Hf4N4Zr (I4/m, tetragonal), neutral hafnium on the zirconium site, 36-atom cell, from the pure elements by MACE-MPA-0 (machine-learned potential) → formation energy 0.05 eV
Cd4Mg2S3Se3 (P3m1, trigonal), neutral cadmium monovacancy (next to 4 Se), 48-atom cell, from the pure elements by PBEsol → formation energy 3.52 eV
zirconium tungstate (C2/m, monoclinic) by PBEsol → imaginary part of the refractive index at 193 nm 1.129, long-wavelength refractive index n_∞ averaged over polarisation directions 1.989
strontium metatantalate (Pnma, orthorhombic), arsenic replacing oxygen (site 2 of 4), 1 in 24 by DD-r²SCANH (remark: doubtful) → calculated maximum gap around the Fermi energy 2.510 eV [expt.: undoped SrTa2O6 (Pnma): band gap 4.4 eV (powder, diffuse-reflection absorption spectroscopy)]
PTe14Zr3 (P1, triclinic), close pair by r²SCAN+rVV10 (remark: doubtful: it includes the strain energy of another functional's geometry) → energy change ΔE on forming the pair from isolated defects -0.363 eV
Au2SbSn (R3m, rhombohedral), (11-20) surface plane, 10.3 Å film by r2SCAN → calculated band-gap energy 0.00 eV
TiS2I2 (C2/m), sheet, 3 layers by LDA → ionization potential 5.99 eV
Pd5Ti3 (P4/mmm, tetragonal), niobium replacing palladium (next to 9 Pd and 5 Ti), 1 in 20 by HSE06 → mean density of states in a window of roughly ±0.4 eV centred on E_F 0.520 states/eV per atom
CoFe2Ga3Zr3 (P-6, hexagonal) by MACE-MPA-0 (machine-learned potential) → speed of sound (shear waves, polycrystal) 2.614 km s⁻¹, Debye temperature (elastic) 348.6 K
AlCuY (P-62m, hexagonal) by r2SCAN → ΔH_f -0.50 eV/atom
B2 InPd, ruthenium replacing palladium, 1 in 16 by LDA → mean density of states in a window of roughly ±0.4 eV centred on E_F 0.364 states/eV per atom
LaO2SbY (I4mm, tetragonal), (100) surface plane, 5.9 Å film by r2SCAN → mean density of states in a window of roughly ±0.2 eV centred on E_F 0.256 states/eV per atom